Calculated properties

In experiments on Ni2SiO4 (Fd-3m), the volume is 9.30 Å³/atom (293 K, diffraction).
Q: What does GGA-PBE give for nickel orthosilicate (Ni2SiO4) (No. 227) (ferromagnetic)?
A: The atomic volume is 9.6 Å3/atom.

Q: What does GGA-PBE give for Ga2ScN3 (No. 186)?
A: The formation energy per atom is -0.79 eV atom⁻¹.